DFT results

Q: What does DFT (r2SCAN) give for Ag1 Li2 Mn1 O3 (space group P4_2/mnm)?
A: The largest spin moment on one atom is 3.490 μB.

Task: estimate the DFT (LDA) result for Al4 Mo2 Ni1 Rh1 (space group R-3m) (at 12 GPa).
Answer: density of states within about 0.2 eV of the Fermi level 1.002 states/eV per atom

Task: estimate the DFT-PBEsol result for Cd5 Mg1 S5 Se1 (space group P31m).
Answer: bulk modulus 59 GPa

Task: estimate the hybrid DFT (HSE06) result for Na2 Nb1 O6 Ta1 (space group P4/mmm).
Answer: calculated smallest direct gap 3.405 eV

Q: What does AM05 give for mercury thioindate (HgIn2S4) (space group I-4)?
A: The hole mass (harmonic mean over directions) is 0.384 m_e.

Task: estimate the r²SCAN+D3(BJ) result for B2 In1 N2 Sb1 (space group P3m1) (at 1.5 GPa).
Answer: density of states within about 0.2 eV of the Fermi level 0.122 states/eV per atom

Task: estimate the DFT (r2SCAN) result for Bi4O4TeSe (space group Cmmm) (-1% uniaxial strain along [010]).
Answer: longest distance from Te to its first shell of neighbours 3.955 Å and mean transverse strain 0.209 %

Q: What does DFT-PBE give for NaCl-type silver(I) iodide?
A: The volume is 29.2 Å³/atom.
Measurements on AgI (P6mm) find a volume of 34.45 Å³/atom (diffraction).

Task: estimate the DFT (r2SCAN) result for silver(I) chromate (Ag2CrO4) (space group Cmcm) (on the lattice of Na2CrO4) (remark: doubtful).
Answer: electron effective mass 1.71 m_e

Q: What does TPSS give for Lu2Te3 (space group R-3c) (remark: doubtful: the result may have an error that comes from the set-up or the analysis)?
A: The hole mass (harmonic mean over directions) is 0.184 m_e.

Q: What does DFT-PBE give for Co1 Fe2 Pd1 (space group P4/mmm)?
A: The density of states within about 0.2 eV of the Fermi level is 0.917 states/eV per atom, the mean Fermi velocity is 3.768 10⁵ m/s, the spin polarisation near the Fermi level is -67.58 % and the largest spin moment on one atom is 2.806 μB.

Task: estimate the DFT-PBEsol result for zinc-blende indium(III) phosphide (-1% uniaxial strain along [110]).
Answer: energy relative to the unstrained cell 0.719 meV/atom and uniaxial stress, positive in tension -0.893 GPa

Q: What does DFT-PBEsol give for Al1 Bi2 In1 (space group R-3m)?
A: The density is 8.374 g/cm³, the mean distance to the nearest neighbour is 2.978 Å, the lattice constant a is 4.231 Å, the lattice constant c is 21.48 Å and the mean distance from the Bi site to its 6 nearest neighbours is 3.032 Å.

Task: estimate the DFT-PBE result for WTiO4 (space group Cmmm) (+2.4% uniaxial strain along [010]).
Answer: density of states within about 0.2 eV of the Fermi level 0.589 states/eV per atom, energy relative to the unstrained cell 7.084 meV/atom and uniaxial stress, positive in tension 8.271 GPa

Q: What does DFT-PBEsol give for C2 Ge1 Sn3 (space group P6_3mc) (-2.25% biaxial strain in the (0001) plane, other dimensions held)?
A: The density of states within about 0.4 eV of the Fermi level is 0.253 states/eV per atom, the energy relative to the unstrained cell is 14.22 meV/atom and the mean in-plane stress, positive in tension is -4.843 GPa.

Q: What does GW (G0W0 from PBEsol) give for Ge1 O4 Si1 (space group Cmmm)?
A: The calculated band gap is 5.73 eV.